{"compound": "Na2AuCuSe2", "space_group": "C2/m", "method": "HSE06 hybrid DFT", "calculated smallest valence-to-conduction band gap at the same k-point [eV]": 1.663}
{"compound": "Mo6AlSi", "space_group": "P4/mmm", "method": "r2SCAN-L", "V/N [A^3/atom]": 15.3}
{"compound": "Zn4SSe3", "space_group": "Amm2", "method": "r2SCAN meta-GGA", "V/N [A^3/atom]": 21.9}
{"compound": "C6H12N3OP", "space_group": "R3m", "method": "HSE06+D3", "V/N [A^3/atom]": 7.9, "measured": "volume = 7.89 Å³/atom (diffraction)"}
{"compound": "C4H10N2O2", "space_group": "Pnma", "method": "HSE06+D3", "effective mass of electrons [m0]": 2.10}
{"compound": "ordered CdGe0.5Si0.5P2", "space_group": "I-4", "method": "SevenNet-l3i5 (machine-learned potential)", "V/N [A^3/atom]": 22.5}
{"compound": "Ti2Nb3Ru5", "space_group": "P4/mmm", "system": "+3% [001]/[110] shear strain", "method": "PET-MAD-S 1.6 (machine-learned potential)", "strain energy Es [meV per atom]": 3.008, "σ_shear [GPa]": 2.063}
{"compound": "ordered AuAl0.5Ga0.5O2", "space_group": "R-3m", "method": "r2SCAN+D3(BJ)-ATM", "calculated smallest valence-to-conduction band gap at the same k-point [eV]": 2.168}
{"compound": "HgFe", "space_group": "P4/mmm", "method": "LDA+SOC", "remark": "not the ground state", "near-Fermi-level density of states (DOS, window half-width ≈ 0.4 eV) [states/eV per atom]": 1.762, "largest local spin magnetic moment μ_spin [μB]": 2.496, "magnitude of the largest atomic orbital magnetic moment [μB]": 0.146}
{"compound": "ordered Mg0.25Zn0.75S0.25Te0.75", "space_group": "Amm2", "system": "ε_[100] = -1%, uniaxial", "method": "HSE06 hybrid DFT", "V/N [A^3/atom]": 27.5}
{"compound": "La2NiAlO6", "space_group": "R-3", "system": "collinear AFM, moments changing sign from one (10-10) plane to the next", "method": "r2SCAN meta-GGA", "V/N [A^3/atom]": 11.2}
{"compound": "InGaNSb", "space_group": "P3m1", "system": "3 GPa", "method": "r2SCAN meta-GGA", "V/N [A^3/atom]": 19.7}
{"compound": "ordered Hg0.75Zn0.25Te", "space_group": "Pmm2", "method": "WC", "ΔE relative to the I-42m configuration [meV per atom]": 4.031}
{"compound": "Li2Ba2BiSb", "space_group": "Imma", "system": "+1% biaxial strain in the (001) plane", "method": "MACE-MPA-0 (machine-learned potential)", "strain energy Es [meV per atom]": 1.202, "average in-plane stress (σxx + σyy)/2 (tensile > 0) [GPa]": 0.593}
{"compound": "Zn5In2O8", "space_group": "I-4m2", "method": "SevenNet-0 (machine-learned potential)", "elastic modulus C44 [GPa]": 47.89, "VRH Poisson's ratio": 0.355, "polycrystalline P-wave velocity [km s⁻¹]": 4.977, "polycrystalline shear wave velocity [km s⁻¹]": 2.358, "θD^el [K]": 327.0}
{"compound": "Mo3Te4", "space_group": "R-3", "method": "r2SCAN meta-GGA", "elastic modulus C44 [GPa]": 28.29, "VRH Poisson's ratio": 0.322, "polycrystalline P-wave velocity [km s⁻¹]": 2.778, "polycrystalline shear wave velocity [km s⁻¹]": 1.422, "θD^el [K]": 159.3}